Simulation summary

MN12-SX gives monoclinic Ag4Y4Se3STe4 (Pm, #6) a theoretical smallest direct gap of 2.412 eV.
HSE06+D3(BJ) predicts that monoclinic C14H8S2 (P2_1/c, #14) has a theoretical smallest direct gap of 3.434 eV, a shear modulus (Hill average) of 4.61 GPa, a Young's modulus (Hill average) of 12.13 GPa and a Poisson's ratio (Hill average) of 0.314. Measurements on it find an optical gap of 3.25 eV (powder, absorption edge in diffuse reflectance).
hybrid DFT (HSE06) predicts that rhombohedral MoAg2LiO3F3 (R3, #146) (lattice parameters set to Na2LiMoO3F3 values) has a theoretical smallest direct gap of 3.728 eV.
DFT (PBEsol) predicts that trigonal ZnPbS2 (P3m1, #156) (at p = 2 GPa) has a theoretical smallest direct gap of 1.253 eV.